Calculated properties

Q: What does r²SCAN give for Zr2CS MAX phase (space group P63/mmc)?
A: The shear modulus G is 123 GPa and the Young's modulus (Y) is 298 GPa.

Task: estimate the r2SCAN+D4 result for CSCl6 (space group P-1).
Answer: enthalpy of formation -0.19 eV atom⁻¹

Q: What does r2SCAN+U give for MgCr2O4 (space group Cmcm)?
A: The enthalpy of formation is -2.52 eV atom⁻¹.
Experiment gives MgCr2O4 (picrochromite, Fd-3m) a formation enthalpy of -1783.6 kJ/mol (298.15 K).

Task: estimate the r²SCAN result for Bi2MgSe4 (space group R-3m).
Answer: r2SCAN high-frequency relative permittivity 11.19

Q: What does r2SCAN0 give for fluorite CdF2 (space group Fm-3m)?
A: The enthalpy of formation is -2.58 eV atom⁻¹.
Experimentally, it has a formation enthalpy of -700.4 kJ/mol (298 K, fluorine bomb calorimetry).

Q: What does r2SCAN+U give for MnCrO3 (space group Cc)?
A: The D_calc is 5.16 g/cc.

Q: What does a test of r2SCAN's magnetic order (no splitting calculated) give for Y2Ru2O7 pyrochlore?
A: The HSE06-calculated average altermagnetic (AM) splitting of opposite-spin bands is 0.000 eV.

Q: What does r2SCAN+rVV10 give for P4O9 (space group R-3c)?
A: The magnetic moment per atom is 0.00 μB/atom.

Q: What does r2SCAN+rVV10 give for Tl5Tm2Bi3Te10 (space group C2/m)?
A: The volume is 34.2 Å³/atom.

Task: estimate the r²SCAN result for Sc5Si3 (space group P6_3/mcm).
Answer: enthalpy of formation -0.81 eV atom⁻¹
Experiment gives it a formation enthalpy of -719.1 kJ/mol (solute-solvent drop calorimetry at 1473 K).

Task: estimate the r²SCAN result for Hf9Re3PtSi (space group P6_3/mmc).
Answer: ΔE vs. competing phases 44 meV atom⁻¹ and total density of states (TDOS) at EF 0.38 per eV per atom

Q: What does r²SCAN give for La3Pt2Sn3 (space group P-6)?
A: The volume is 26.6 Å³/atom.

Task: estimate the PET-MAD, harmonic (on a structure that the potential relaxed and DFT didn't) result for O2H4SeBr2 (space group P1).
Answer: wavenumber of the lowest-lying q = 0 optical phonon computed with an ML potential (negative for an unstable mode) 55 cm-1, maximum phonon frequency at Γ from a machine-learned interatomic potential (no NAC) 3687 cm-1, MLIP-predicted frequency of the softest cell-doubling mode (negative for an unstable mode) -14 cm-1 and highest phonon wavenumber calculated with a machine-learning force field 3698 cm-1

Task: estimate the the learned potential PET-OMATPES, at its own relaxed structure and not DFT's result for GdZr4C4N (space group P4/nmm).
Answer: MLIP-optimized volume 13.53 Å³/atom, formation energy ΔEf predicted by a machine-learned interatomic potential (MLIP) for its own relaxed structure -1.141 eV atom⁻¹ and MLIP E_hull (MLIP-relaxed structure) 33 meV atom⁻¹

Task: estimate the r²SCAN result for EuCo2As2 (space group I4/mmm).
Answer: Fermi-level spin polarization magnitude 27 % and energy gain of the FM state over the most stable alternative spin configuration 13 meV per magnetic atom

Task: estimate the r²SCAN result for CuNiF6 (space group P-1) (element: Li).
Answer: average lithium insertion voltage 5.69 V and specific capacity Q at full Li insertion 110 mAh/g